First-principles data

- magnesium orthostannate [P-3m1]: GGA-PBEsol formation energy from the elements -2.1 eV atom⁻¹
- NiCoIrTa [I-4m2]: optB86b-vdW formation energy from the elements -0.4 eV atom⁻¹
- CaSrCs2Cl6 [Fm-3m]: HSE formation energy from the elements -2.4 eV atom⁻¹
- V2HfC2 [R-3m]: SevenNet-l3i5 (machine-learned potential) formation energy from the elements -0.6 eV atom⁻¹
- AlK2H5 [P4/mmm]: GGA-PBEsol formation energy from the elements -0.3 eV atom⁻¹
- PbCaSe2 [P4/mmm]: r²SCAN formation energy from the elements -1.5 eV atom⁻¹
- AlZn2Au3 [Cmmm]: r2SCAN+SOC formation energy from the elements -0.3 eV atom⁻¹
- Zn4GeSe5 [I4]: MS2 (remark: doubtful: it includes the strain energy of another functional's geometry) formation energy from the elements -0.4 eV atom⁻¹
- CuNaC2 [P4/mmm]: SCAN formation energy from the elements 0.2 eV atom⁻¹
- AgTi2 [I4/mmm]: AM05 formation energy from the elements -0.1 eV atom⁻¹; vs observed: formation enthalpy -6.901 kJ/mol, or -0.02384 eV/atom (powder, direct synthesis calorimetry)
- Ti3Ba2O8 [C2/m]: HSE formation energy from the elements -3.2 eV atom⁻¹
- TaLu6O12 [R-3]: MACE-MPA-0 (machine-learned potential) formation energy from the elements -3.6 eV atom⁻¹